DFT results

c-BP, +4.5% shear deformation between [110] and [001] by HSE06 (remark: without LO-TO splitting) => highest-frequency Γ mode without LO–TO splitting 867 1/cm; vs experiment: unstrained BP (zinc blende, F-43m): highest zone-centre phonon = 794 cm⁻¹ (300 K, Raman scattering)
Ca2 F1 N2 (C2/c, no. 15), under biaxial strain of +1% in the (001) plane by r2SCAN (remark: without LO-TO splitting) => highest-frequency Γ mode without LO–TO splitting 1239 1/cm
Br2 P1 Sb1 Sr4 (I-4m2, no. 119), under 4 GPa by PBEsol (remark: without LO-TO splitting) => highest-frequency Γ mode without LO–TO splitting 265 1/cm
As5 B1 Ga4 (I-4m2, no. 119), uniaxial strain ∥ [100]: -2% by CHGNet 0.3.0 (machine-learned potential) (remark: without LO-TO splitting) => highest-frequency Γ mode without LO–TO splitting 526 1/cm
LiBa2NS (P4/mmm) by LDA (remark: without LO-TO splitting) => highest-frequency Γ mode without LO–TO splitting 575 1/cm
Hg2Zn2Se3Te (Cm), -1.2% biaxial strain in the (001) plane by Stillinger-Weber (force field) (remark: without LO-TO splitting) => highest-frequency Γ mode without LO–TO splitting 308 1/cm
Au2 Ga1 La1 Ti1 (I-4m2, no. 119) by PBEsol (remark: without LO-TO splitting) => highest-frequency Γ mode without LO–TO splitting 212 1/cm
Mn3 Pb1 (P6_3/mmc, no. 194) by r2SCAN (remark: doubtful; without LO-TO splitting) => highest-frequency Γ mode without LO–TO splitting 208 1/cm
Cr2 Ta1 (Fd-3m, no. 227), uniaxial strain ∥ [111]: -1% by PET-OMAD-S (machine-learned potential) (remark: without LO-TO splitting) => highest-frequency Γ mode without LO–TO splitting 374 1/cm
Pd3Sn (Pmmn) by r2SCAN (remark: without LO-TO splitting) => highest-frequency Γ mode without LO–TO splitting 202 1/cm
R-Nb2O5 (C2/m, no. 12), -3% strain along [001], no Poisson relaxation by r2SCAN (remark: without LO-TO splitting) => highest-frequency Γ mode without LO–TO splitting 839 1/cm; vs experiment: unstrained Nb2O5 (N, C2/m): highest zone-centre phonon = 995 cm⁻¹ (298 K)
C5 Ti4 (I4/m, no. 87) by MACE-MPA-0 (machine-learned potential) (remark: without LO-TO splitting) => highest-frequency Γ mode without LO–TO splitting 597 1/cm
Ge1 Si3 W4 (C2/m, no. 12) by PBEsol (remark: doubtful: it relaxed to a cell whose proportions differ from the given one's by over 8%; without LO-TO splitting) => highest-frequency Γ mode without LO–TO splitting 445 1/cm
Ag2 Ga1 Sn1 Sr1 (Imm2, no. 44) by PBEsol (remark: without LO-TO splitting) => highest-frequency Γ mode without LO–TO splitting 205 1/cm
Cl6 Mo1 Na1 (R-3, no. 148), uniaxial strain ∥ [0001]: +3% by r2SCAN (remark: without LO-TO splitting) => highest-frequency Γ mode without LO–TO splitting 360 1/cm
Mg2 Ni1 Rh1 (P4/mmm, no. 123) by MACE-MPA-0 (machine-learned potential) (remark: without LO-TO splitting) => highest-frequency Γ mode without LO–TO splitting 298 1/cm
Hf1 N1 S1 Ti1 (P6_3mc, no. 186) by MACE-MPA-0 (machine-learned potential) (remark: without LO-TO splitting) => highest-frequency Γ mode without LO–TO splitting 379 1/cm
K1 Li1 O2 Zn1 (P3m1, no. 156) by MACE-MPA-0 (machine-learned potential) (remark: without LO-TO splitting) => highest-frequency Γ mode without LO–TO splitting 499 1/cm
O6 Pb1 Sc2 Sn1 (R3, no. 146), +3% equibiaxial strain in (0001), other strain components zero by SevenNet-l3i5 (machine-learned potential) (remark: without LO-TO splitting) => highest-frequency Γ mode without LO–TO splitting 573 1/cm
Ba1 F6 Sn1 (Fm-3m, no. 225) by PBEsol+D3 (remark: without LO-TO splitting) => highest-frequency Γ mode without LO–TO splitting 573 1/cm
Al1 Ca1 F6 (Fm-3m, no. 225), uniaxial strain ∥ [111]: +1.5% by PET-MAD-S 1.6 (machine-learned potential) (remark: without LO-TO splitting) => highest-frequency Γ mode without LO–TO splitting 602 1/cm
Al1 Pd1 Rh1 Zn1 (P4mm, no. 99), under 6 GPa by MACE-MPA-0 (machine-learned potential) (remark: without LO-TO splitting) => highest-frequency Γ mode without LO–TO splitting 317 1/cm
La2AlInO6 (R-3) by CAM-B3LYP (remark: without LO-TO splitting) => highest-frequency Γ mode without LO–TO splitting 717 1/cm
2H-ScCuO2, under 7.5 GPa by PBEsol (remark: without LO-TO splitting) => highest-frequency Γ mode without LO–TO splitting 782 1/cm
Mn3 Si1 (Pm-3n, no. 223) by HISS (remark: doubtful; without LO-TO splitting) => highest-frequency Γ mode without LO–TO splitting 367 1/cm
CdI2-type NiO2, +3.6% shear deformation between [1-100] and [0001] by r2SCAN+D3(BJ) (remark: without LO-TO splitting) => highest-frequency Γ mode without LO–TO splitting 683 1/cm
Al4NPAs2 (Amm2), on the lattice of Ga4NPAs2 by r2SCAN (remark: without LO-TO splitting) => highest-frequency Γ mode without LO–TO splitting 540 1/cm
ScInW2N6 (Pm), -1% biaxial strain in the (100) plane by PBEsol (remark: without LO-TO splitting) => highest-frequency Γ mode without LO–TO splitting 962 1/cm
As1 Ge2 La1 Pt1 (I4mm, no. 107) by SevenNet-l3i5 (machine-learned potential) (remark: doubtful: it relaxed to a cell whose proportions differ from the given one's by over 8%; without LO-TO splitting) => highest-frequency Γ mode without LO–TO splitting 245 1/cm
HfZr2TiO8 (Pm), +3% biaxial strain in the (001) plane by r2SCAN (remark: without LO-TO splitting) => highest-frequency Γ mode without LO–TO splitting 954 1/cm
Ba1 Ni4 Si4 Sr3 (I4mm, no. 107), under 1 GPa by r2SCAN (remark: without LO-TO splitting) => highest-frequency Γ mode without LO–TO splitting 364 1/cm
Cu2 Hg1 Se2 Sn1 Te2 (Fmm2, no. 42), uniaxial strain ∥ [010]: -1% by PBEsol (remark: without LO-TO splitting) => highest-frequency Γ mode without LO–TO splitting 206 1/cm